Benchmark for RbEuPO4 (Pnma)

Volume
- measured: 14.75 Å³/atom (diffraction)
- calculated, DFT-r2SCAN: 14.67 Å³/atom